Sn$_{3}$Si$_{3}$C$_{4}$Ge$_{2}$ (P3m1, trigonal) (+1% uniaxial strain along [1-100]) was studied in rev-vdW-DF2, where its V/N equals 16.9 Å3/atom.
LaTaO$_{2}$S$_{2}$ (R$\bar{3}$m, rhombohedral) was studied in LDA, where its computed VBM–CBM gap equals 0.00 eV.
ZrTi$_{3}$Si$_{3}$Ge (Pm, monoclinic) was studied in MACE-MPA-0 (machine-learned potential), where its B$_{0}$ equals 145 GPa.
Sn$_{2}$SSe (R$\bar{3}$m, rhombohedral) was studied in LDA, where its V/N equals 24.4 Å3/atom.
Within HSE06@PBE, HfZrCl$_{8}$ (P2, monoclinic) (+0.75% shear strain between [100] and [010]) is found to have a computed VBM–CBM gap of 5.21 eV.
Within r²SCAN, an atomically thin sheet of YCl$_{3}$ (remark: without LO-TO splitting) is found to have an ω$_{max}$(Γ) of 312 cm-1.
In$_{2}$AlGaMg$_{2}$O$_{8}$ (Pm, monoclinic) (+3% uniaxial strain along [001], other dimensions held) was studied in SevenNet-l3i5 (machine-learned potential), where its energy difference ΔE with respect to the unstrained lattice equals 7.376 meV per atom and its axial stress under uniaxial loading (tensile positive) equals 6.537 GPa.
YSc$_{4}$InN$_{6}$ (Cm, monoclinic) was studied in r2SCAN+rVV10, where its direction-averaged hole mass m$_{h}$ (harmonic mean) equals 0.426 m₀.
Within PBE, Ga$_{2}$NAs (P3m1, trigonal) is found to have a V/N of 17.4 Å3/atom.
RuCoNiSi$_{6}$ (P3m1, trigonal) was studied in PBE, where its V/N equals 13.8 Å3/atom.
Within r²SCAN, SrGa$_{2}$Se$_{4}$ (Cccm, orthorhombic) (+1.2% biaxial strain in the (010) plane) is found to have a conduction-band effective mass of 0.39 m₀.
Within PET-OMat-S (machine-learned potential), Ni$_{4}$GeSi$_{3}$ (Pm, monoclinic) is found to have a lowest zone-center optical phonon frequency (negative if imaginary) of 136.3 cm-1.
Within r2SCAN+rVV10, Al$_{3}$As$_{2}$Sb (Imm2, orthorhombic) (+1.6% uniaxial strain along [100]) is found to have a computed VBM–CBM gap of 1.35 eV.
Ti$_{3}$CrMo$_{2}$N$_{6}$ (P$\bar{6}$, hexagonal) (+1.5% biaxial strain in the (0001) plane) was studied in PBEsol, where its near-Fermi-level density of states (DOS, window half-width ≈ 0.4 eV) equals 0.319 states/eV per atom, its spin polarisation of the electronic states near the Fermi level equals 23.06 %, its largest on-site spin moment equals 0.598 μ_B, its energy difference ΔE with respect to the unstrained lattice equals 8.339 meV per atom and its average of the two in-plane principal stresses (tension taken as positive) equals 9.035 GPa.
Within PBE+D3(BJ), WMo$_{3}$S$_{6}$Se$_{2}$ (P3m1, trigonal) (+1% biaxial strain in the (0001) plane) is found to have an energy difference ΔE with respect to the unstrained lattice of 2.691 meV per atom and an average of the two in-plane principal stresses (tension taken as positive) of 2.604 GPa.
MgCdZn$_{8}$Se$_{10}$ (P3m1, trigonal) (+1.5% biaxial strain in the (10-10) plane) was studied in PBEsol, where its direction-averaged hole mass m$_{h}$ (harmonic mean) equals 0.405 m₀, its energy difference ΔE with respect to the unstrained lattice equals 3.237 meV per atom and its average of the two in-plane principal stresses (tension taken as positive) equals 1.549 GPa.
Within PBE+U, monoclinic V$_2$CuLiO$_6$ (C2/c, No. 15) is found to have a ΔH$_{f}$ of -2.15 eV/atom.
Within PBE+D3(BJ), Se$_{5}$Te (C2, monoclinic) (-1.5% biaxial strain in the (010) plane) is found to have a V/N of 25.2 Å3/atom.
An atomically thin sheet of ZnIn$_{2}$S$_{4}$ (-3% uniaxial strain along a shortest lattice vector) was studied in PBE, where its energy difference ΔE with respect to the unstrained lattice equals 4.340 meV per atom and its 2D uniaxial stress σ (positive in tension) equals -2.673 N/m.
Pb7Ge3Sn4 (R3m) (at 1.5 GPa) was studied in r²SCAN, where its V/N equals 34.4 Å3/atom.
V$_{3}$W$_{4}$N$_{7}$ (P3m1, trigonal) (+1.6% uniaxial strain along [0001]) was studied in PET-OMat-S (machine-learned potential), where its V/N equals 9.8 Å3/atom.
MgZnIn4O8 (F-43m) (at 9 GPa) was studied in PET-OMat-S+D3(BJ) (machine-learned potential), where its V/N equals 12.3 Å3/atom.
In the lab, ZnGeN2 (Pna21) shows a volume of 11.40 Å³/atom (diffraction). orthorhombic ZnGeN$_{2}$ was studied in PBEsol, where its V/N equals 11.3 Å3/atom.
In the lab, Pt3Ag (Pm-3m) shows a volume of 14.83 Å³/atom (diffraction). L12 Pt$_{3}$Ag (Pm$\bar{3}$m, cubic) was studied in PET-OMat-S (machine-learned potential), where its V/N equals 16.0 Å3/atom.
phenacite-type Ge$_{3}$N$_{4}$ was studied in PBEsol (remark: doubtful), where its direction-averaged hole mass m$_{h}$ (harmonic mean) equals 5.747 m₀.
An atomically thin sheet of NbSe$_{2}$ was studied in MS2, where its near-Fermi-level density of states (DOS, window half-width ≈ 0.2 eV) equals 0.670 states/eV per atom.
Within PBEsol, Fe$_{3}$SSe$_{2}$ (Cmcm, orthorhombic) (on the lattice of Cu3SSe2) is found to have a near-Fermi-level density of states (DOS, window half-width ≈ 0.4 eV) of 1.085 states/eV per atom, a spin polarisation of the electronic states near the Fermi level of -36.81 % and a largest on-site spin moment of 2.750 μ_B.
ScHgInC2 (P-4m2) was studied in HSE06, where its computed VBM–CBM gap equals 0.00 eV.
ScInGa2O6 (R3) (+1.5% biaxial strain in the (0001) plane, other dimensions held) was studied in LDA, where its computed VBM–CBM gap equals 2.51 eV.
Ca$_{3}$CdO$_{4}$ (Cmmm, orthorhombic) was studied in HSE06@PBE, where its computed direct band gap equals 4.550 eV.
Within SevenNet-0 (machine-learned potential), AuTlS$_{2}$ (P3m1, trigonal) (remark: doubtful: it includes the strain energy of another functional's geometry) is found to have a ΔH$_{f}$ of -0.08 eV/atom.
CaRu$_{2}$HfO$_{6}$ (R32, rhombohedral) was studied in PBEsol, where its net spin moment equals 0.19 μB/atom.